First-principles data

Formula  Symmetry  Case  experiment  Theory  Result
Mg2MnGa3(112) surface  Cmcm, #63  -  -  r2SCAN meta-GGA  work function 3.78 eV
Sc6IrO12  R-3, #148  Ni interstitial defect  -  r2SCAN meta-GGA  binding energy of one added Ni atom 0.55 eV; volume that one added Ni atom takes up 4.8 Å³; change of the cell's net moment with one Ni atom added 2 μB
MgIn2SnO6  R3, #146  -  -  r2SCAN meta-GGA  net magnetic moment 0.00 μB per atom
magnesium peroxide  Pa-3, #205  -  MgO2 (Pa-3): optical gap = 4.41 eV (nanostructure, UV-Vis absorption)  HSE06 hybrid DFT  theoretical least direct gap 6.51 eV